First-principles data

HSE06@PBE run on In2GaAlO6 (P-6m2), neutral O vacancy (next to 3 Al), 30-atom cell finished: computed largest energy gap near the Fermi level = 1.879 eV, computed HOMO-LUMO gap = 0.636 eV
mBJ run on Fe2HfO6Sr (R3) finished: computed largest energy gap near the Fermi level = 2.455 eV, computed HOMO-LUMO gap = 2.455 eV
HSE06@PBE run on ordered Ga0.5Al0.5N (Cm) finished: computed largest energy gap near the Fermi level = 4.287 eV, computed HOMO-LUMO gap = 4.287 eV
revTPSS run on B-Nb2O5 (C2/c), neutral Nb vacancy, 28-atom cell finished: computed largest energy gap near the Fermi level = 1.576 eV, computed HOMO-LUMO gap = 0.071 eV; vs observed: Nb2O5 (phase not stated): band gap 3.4 eV (n-type)
PBEsol run on TiSiO4 (P2), neutral O vacancy (site 4 of 6), 36-atom cell finished: computed largest energy gap near the Fermi level = 2.882 eV, computed HOMO-LUMO gap = 2.882 eV
PBE run on alpha-CsCl (Pm-3m), Ba substituting for Cs, 12.5% Ba finished: computed largest energy gap near the Fermi level = 4.915 eV, computed HOMO-LUMO gap = 0.000 eV; vs observed: undoped CsCl (Pm-3m): band gap 8.0 eV
PBEsol0 run on AlGaS3 (R3c), neutral vacancy on the sulfur sublattice (V_S), supercell size: 40 atoms finished: computed largest energy gap near the Fermi level = 3.259 eV, computed HOMO-LUMO gap = 3.259 eV
PBEsol+D3 run on Ba3AlAs3 (Cmce), neutral Li interstitial, 28-atom cell finished: computed largest energy gap near the Fermi level = 0.841 eV, computed HOMO-LUMO gap = 0.000 eV
PBE+D3(BJ) run on As2CdO6 (P-31m), neutral oxygen self-interstitial (O_i), supercell size: 27 atoms finished: computed largest energy gap near the Fermi level = 1.114 eV, computed HOMO-LUMO gap = 1.114 eV
r²SCAN run on NiCO3 (R-3c), neutral Ni vacancy, 30-atom cell finished: computed largest energy gap near the Fermi level = 1.921 eV, computed HOMO-LUMO gap = 0.000 eV
r2SCAN+rVV10 run on GeO7SiY2 (Cm), substitutional nitrogen on the oxygen site (N_O) (site 1 of 5), substituted fraction x = 1/21 finished: computed largest energy gap near the Fermi level = 2.571 eV, computed HOMO-LUMO gap = 1.780 eV
HSE06 run on Ga4Se3S (P3m1), Hg substituting for Ga (site 2 of 8), 12.5% Hg (remark: doubtful: the cells may be in different spin or electronic states, so their differences needn't come from the stated change) finished: computed largest energy gap near the Fermi level = 0.777 eV
HSE06@PBE run on CuAu-ordered Ga2PAs (P-4m2), neutral P-on-As antisite, 32-atom cell finished: computed largest energy gap near the Fermi level = 1.584 eV, computed HOMO-LUMO gap = 1.584 eV; vs observed: undoped Ga2PAs (alloy, F-43m): band gap 2.0 eV (300 K)
optB88-vdW run on cristobalite-type BO4P, substitutional germanium on the boron site (Ge_B), substituted fraction x = 1/5 finished: computed largest energy gap near the Fermi level = 3.431 eV, computed HOMO-LUMO gap = 0.240 eV
rVV10 run on ordered GeS0.25Se0.5Te0.25 (Pm), neutral vacancy on the selenium sublattice (V_Se) (site 2 of 2), supercell size: 32 atoms finished: computed largest energy gap near the Fermi level = 0.355 eV, computed HOMO-LUMO gap = 0.355 eV
PBE run on Mo3S4Se2, neutral vacancy on the selenium sublattice (V_Se) in a sheet, supercell size: 36 atoms finished: computed largest energy gap near the Fermi level = 1.028 eV, computed HOMO-LUMO gap = 1.028 eV
HSE06 run on HfSiC2 (R3m), Nb substituting for Hf, under +2.25% of biaxial strain in the (0001) plane (on the ordered crystal's own axes), 1 in 7 finished: computed largest energy gap near the Fermi level = 1.750 eV, computed HOMO-LUMO gap = 0.000 eV, maximum atom-resolved spin moment = 0.162 μ_B
r²SCAN run on In3N7Sc4 (C2/m) finished: computed largest energy gap near the Fermi level = 0.908 eV, computed HOMO-LUMO gap = 0.908 eV
PBE run on GaAl2N3 (P3m1), neutral N vacancy (next to 1 Al and 3 Ga), 24-atom cell finished: computed largest energy gap near the Fermi level = 1.728 eV, computed HOMO-LUMO gap = 0.000 eV; vs observed: GaAl2N3 (alloy, P63mc): band gap 4.87 eV (film, optical transmittance and reflectance)
PBE run on ε-In2S3, substitutional cadmium on the indium site (Cd_In), substituted fraction x = 1/12 finished: computed largest energy gap near the Fermi level = 0.307 eV, computed HOMO-LUMO gap = 0.000 eV; vs observed: undoped In2S3 (beta, tetragonal, I41/amd): band gap 2.0 eV (single crystal, optical absorption)
PBEsol run on HfZr3O8 (I-42m), neutral Cu interstitial, 24-atom cell finished: computed largest energy gap near the Fermi level = 2.326 eV, computed HOMO-LUMO gap = 0.109 eV
HSE03 run on Hf2N8Sn3Zr (P1), neutral zirconium on the tin site (Zr_Sn) (site 2 of 3), supercell size: 28 atoms finished: computed largest energy gap near the Fermi level = 2.471 eV, computed HOMO-LUMO gap = 2.471 eV
HSE06@PBE run on AlGa2In3S3Se3, freestanding sheet finished: computed largest energy gap near the Fermi level = 2.350 eV, computed HOMO-LUMO gap = 2.350 eV
HSE06+D3(BJ) run on Al5As6Ga (Cm) finished: computed largest energy gap near the Fermi level = 2.188 eV, computed HOMO-LUMO gap = 2.188 eV
LDA run on tetragonal perovskite O3PbTi, neutral lead on the titanium site (Pb_Ti), supercell size: 30 atoms finished: computed largest energy gap near the Fermi level = 1.698 eV, computed HOMO-LUMO gap = 1.698 eV
PBE run on CSn (P6_3mc), substitutional nitrogen on the carbon site (N_C) (site 2 of 3), substituted fraction x = 1/18 (remark: doubtful: the moment doesn't fit the electron count, so bands are partly filled on this k-mesh) finished: computed largest energy gap near the Fermi level = 0.239 eV, computed HOMO-LUMO gap = 0.000 eV
HSE06@PBE run on ordered MoS0.75SeTe0.25 (Pm), neutral vacancy on the molybdenum sublattice (V_Mo) (next to 3 S, 2 Se and 1 Te), supercell size: 24 atoms finished: computed largest energy gap near the Fermi level = 0.666 eV, computed HOMO-LUMO gap = 0.666 eV
r²SCAN run on GeSi2N4 (I-42d) finished: computed largest energy gap near the Fermi level = 3.680 eV, computed HOMO-LUMO gap = 3.680 eV
PBE run on GaInN3Sc (P3m1), substitutional aluminum on the gallium site (Al_Ga), substituted fraction x = 1/4 finished: computed largest energy gap near the Fermi level = 1.697 eV, computed HOMO-LUMO gap = 1.697 eV
PBE run on anatase O2Ti (I4_1/amd) finished: computed largest energy gap near the Fermi level = 2.061 eV, computed HOMO-LUMO gap = 2.061 eV; vs observed: band gap 3.2 eV (anatase, bulk)
HSE06@PBE run on ZrO2 (P42/nmc) finished: computed largest energy gap near the Fermi level = 6.085 eV, computed HOMO-LUMO gap = 6.085 eV; vs observed: band gap 5.8 eV (tetragonal)
LDA run on ordered Sn0.0625Si0.4375Ge0.5 (P1), substitutional aluminum on the silicon site (Al_Si) (site 2 of 7), substituted fraction x = 1/14 finished: computed largest energy gap near the Fermi level = 0.219 eV, computed HOMO-LUMO gap = 0.000 eV